First-principles data

Task: estimate the DFT-PBEsol result for marcasite iron disulfide [Pnnm, No. 58] (at 15 GPa) (remark: without LO-TO splitting).
Answer: highest-frequency Γ mode without LO–TO splitting 533 1/cm
Experimentally, FeS2 (Pnnm) at ambient pressure has a highest zone-centre phonon of 455 cm⁻¹ (Raman scattering).

Q: What does DFT-PBEsol give for rock-salt sodium bromide (-0.5% biaxial strain in the (110) plane) (remark: without LO-TO splitting)?
A: The highest-frequency Γ mode without LO–TO splitting is 142 1/cm.
Experimentally, NaBr (Fm-3m) has a highest zone-centre phonon of 135 cm⁻¹ (film, far-infrared transmission).

Q: What does DFT-PBEsol give for Cd$_2$SnSSe$_2$ [I4mm, No. 107] (remark: without LO-TO splitting)?
A: The highest-frequency Γ mode without LO–TO splitting is 216 1/cm.

Q: What does PET-OMAD-S (machine-learned potential) give for ε-zirconium dihydride (remark: without LO-TO splitting)?
A: The highest-frequency Γ mode without LO–TO splitting is 1250 1/cm.